First-principles data

compound	space group	case	functional	remark	E_form [eV per atom]	measured
Al₁₃Co₂Sn	#38	-	DFT-PBE	-	0.03	-
HfS₈WZr₂	#12	-	RPBE	doubtful: it includes the strain energy of another functional's geometry	-1.18	-
β-Si3N4	P63/m	-	PBE+D3(BJ)	-	-1.29	formation enthalpy = -828 kJ/mol, or -1.226 eV/atom (powder, 298.15 K, fluorine combustion calorimetry)
CLi₄O₆Si	#5	-	MACE-MPA-0 (machine-learned potential)	-	-2.15	-
C₃Ge₄Si₅	#156	-	DFT-PBE	doubtful: it includes the strain energy of another functional's geometry	0.76	-
yttrium orthotantalate	#115	-	DFT-PBEsol	doubtful: it includes the strain energy of another functional's geometry	-3.17	YTaO4 (M' monoclinic, P2/c): formation enthalpy = -2067 kJ/mol (powder, 298 K, oxide melt solution calorimetry with literature oxide enthalpies)
C₂SiW	#122	-	DFT-r2SCAN	doubtful: it includes the strain energy of another functional's geometry	0.40	-
NbO₆Pb₂Zr	#123	-	DFT-PBE	doubtful: it includes the strain energy of another functional's geometry	-2.22	-
Cu₂PbSnTe₄	#82	-	SevenNet-0 (machine-learned potential)	-	-0.20	-
Mg2TlAlBr8	Cmmm	-	PET-MAD-S 1.6 (machine-learned potential)	-	-1.40	-
F₆SrV	#67	-	PBE+U	-	-3.40	-
As₄Ga₃In₃P₂	#8	-	DFT-PBEsol	-	-0.24	-
O₈Si₃Ti	#156	-	SevenNet-0 (machine-learned potential)	-	-2.88	-
CsKAgTlCl6	P4/nmm	-	DFT-PBEsol	-	-1.24	-
PbSe₄SnZn	#82	-	DFT-PBEsol	-	-0.35	-
GdGeNaO₄	#62	-	PBE+U	-	-2.83	-
Ge₄PbS₅	#139	-	PET-MAD-S 1.6 (machine-learned potential)	-	-0.25	-
K2TaNbO6	Fm-3m	-	DFT-PBEsol	-	-2.67	-
lutetium orthoaluminate	#140	-	WC	doubtful: it includes the strain energy of another functional's geometry	-3.37	-
GeO₈Si₂Zr	#10	-	DFT-PBEsol	-	-2.57	-
Mg6Ni16Si7	Fm-3m	-	DFT-PBE	-	-0.55	-
barium ferroniobate	#38	-	DFT-PBE	-	-2.53	-
manganese silicide	#194	atoms initially in the NiAs-type arrangement	SevenNet-l3i5 (machine-learned potential)	-	-0.34	MnSi (P213): formation enthalpy = -60 kJ/mol, or -0.311 eV/atom
C₃MoSi₂	#156	-	DFT-PBEsol	-	0.11	-
C₂Ge₂HfSi₃	#156	-	r2SCAN+rVV10	doubtful: it includes the strain energy of another functional's geometry	0.10	-
ordered Cd₀.₅Hg₀.₅Se	#115	-	MACE-MPA-0 (machine-learned potential)	-	-0.42	-
O₁₀Ta₃V	#81	-	DFT-PBE	-	-2.74	-
Se₃TaTe₅W₃	#6	-	r2SCAN+D3(BJ)	-	-0.33	-
AlAsCo₂La₂	#99	-	DFT-PBEsol	doubtful: it includes the strain energy of another functional's geometry	-0.56	-
Pt₂Si₃	#164	-	SevenNet-l3i5 (machine-learned potential)	-	-0.45	-
NbIrCoNi	Pmmm	-	DFT-PBEsol	-	-0.38	-
LaO₂SV	#123	-	DFT-PBE	not the ground state	-2.19	-